First-principles data

According to PBE+D3(BJ), ordered W₀.₅Mo₀.₅SSe [Pm] (-1.5% biaxial strain parallel to (001)) has a lattice constant a of 5.492 Å, a lattice constant b of 3.170 Å, a lattice constant c of 6.472 Å, a density of 7.710 g/cm³, a mean distance to the nearest neighbour of 2.436 Å and a shortest distance from W to its first shell of neighbours of 2.392 Å. At the PBE level, Sn₂CuAu [Imm2] (-3% biaxial strain parallel to (100)) shows a lattice constant a of 4.494 Å, a lattice constant b of 10.37 Å, a lattice constant c of 7.215 Å, a density of 9.834 g/cm³, a mean distance to the nearest neighbour of 2.641 Å and a shortest distance from Au to its first shell of neighbours of 2.591 Å. According to PBE, ordered InP₀.₅As₀.₂₅Sb₀.₂₅ [Pmm2] (+0.75% strain applied along the [010] axis) has a lattice constant a of 4.408 Å, a lattice constant b of 4.371 Å, a lattice constant c of 12.32 Å, a density of 5.021 g/cm³, a mean distance to the nearest neighbour of 2.658 Å and a shortest distance from Sb to its first shell of neighbours of 2.814 Å. According to r2SCAN, Pb3F5Br [Cmc21] (at 4.5 GPa) has a lattice constant a of 4.177 Å, a lattice constant b of 7.239 Å, a lattice constant c of 21.02 Å, a density of 8.322 g/cm³ and a mean distance to the nearest neighbour of 2.486 Å. According to PBEsol, shandite-type Ni3Sn2S2 [R-3m] (+1% biaxial strain in the (11-20) plane) has a lattice constant a of 5.449 Å, a lattice constant c of 13.17 Å, a density of 7.097 g/cm³, a mean distance to the nearest neighbour of 2.316 Å, a shortest distance from S to its first shell of neighbours of 2.167 Å and a longest distance from S to its first shell of neighbours of 2.170 Å. When unstrained Ni3Sn2S2 (rhombohedral, R-3m) is measured, the density is 6.97 g/cm³ (calculated from X-ray cell). When unstrained Ni3Sn2S2 (shandite, rhombohedral, R-3m) is measured, a = 5.468, c = 13.192 Å (293 K, hexagonal setting, powder XRD). According to PBE, ordered Ta₅Ge₁.₅Si₁.₅ [Fmm2] (+2.4% strain applied along the [100] axis) has a lattice constant a of 9.574 Å, a lattice constant b of 11.95 Å, a lattice constant c of 9.296 Å, a density of 13.18 g/cm³, a mean distance to the nearest neighbour of 2.622 Å and a shortest distance from Ge to its first shell of neighbours of 2.494 Å. According to PBE, Ga2PAs [P3m1] has a lattice constant a of 3.965 Å, a lattice constant c of 13.07 Å, a density of 4.579 g/cm³ and a mean distance to the nearest neighbour of 2.419 Å. At the r2SCAN level, NbHf₂N₃ [I4/mmm] (-2.4% strain applied along the [001] axis) shows a lattice constant a of 3.177 Å, a lattice constant c of 13.20 Å, a density of 12.26 g/cm³, a mean distance to the nearest neighbour of 2.175 Å, a shortest distance from N to its first shell of neighbours of 2.120 Å and a longest distance from N to its first shell of neighbours of 2.258 Å.